Calculated properties

orthorhombic tridymite (silica) in C222$_1$, orthorhombic (+2% uniaxial deformation along [010]) was studied in DFT (PBE), where its unit-cell edge length a equals 5.040 Å, its lattice parameter b equals 9.102 Å, its c-axis length equals 8.319 Å, its crystallographic density D$_x$ equals 2.091 g/cm3, its ⟨d$_{NN}$⟩ equals 1.621 Å and its shortest bond length from Si to its first coordination sphere equals 1.616 Å. Experiment gives SiO2 (C2221) a = 5.034, b = 8.755, c = 8.212 Å (diffraction, on the paper's own axes). Experiment gives unstrained SiO2 (α-tridymite, C2221) a density of 2.26 g/cm³.
zinc-blende AlAs in F-43m (at 3 GPa) was studied in DFT-LDA, where its average high-frequency dielectric constant equals 9.366. Measurements on AlAs (F-43m) at ambient pressure find an electronic permittivity of 8.16 (300 K).
Within PET-MAD-S 1.6 (machine-learned potential), Ba$_2$O$_9$PbSn$_3$ in P4/mmm, tetragonal (shear strain of +1.2% between the [100] and [001] directions) is found to have an E(ε) − E(0) of 0.597 meV/atom and a shear stress of 1.129 GPa.
Within DFT (PBEsol), HfGeO4 in Pmmm (remark: doubtful: it includes the strain energy of another functional's geometry) is found to have an E$_f$ of -2.5 eV atom⁻¹.
B2 CoAl in Pm-3m was studied in DFT (PBE) (remark: without LO-TO splitting), where its ω$_{max}$(Γ) equals 327 cm-1.
Fe$_5$Ge$_2$HfSn$_2$ in Cm, monoclinic was studied in DFT (PBE), where its DOS near E$_F$ (about ±0.2 eV) equals 0.685 states/eV per atom, its spin polarization near E$_F$ equals -26.06 % and its largest local magnetic moment (spin contribution) equals 2.452 μ_B.
Within DFT-LDA, orthorhombic calcium hafnate in Pnma, orthorhombic (+1% biaxial strain parallel to (100)) is found to have a harmonic average of the effective mass of holes over crystal directions of 0.805 m_0, an E(ε) − E(0) of 2.256 meV/atom and an average in-plane stress (tensile positive) of 3.207 GPa.
Within DFT (r2SCAN), AsB$_4$NP$_2$ in Amm2, orthorhombic (under 12 GPa pressure) is found to have a cell volume per atom of 10 Å^3/atom.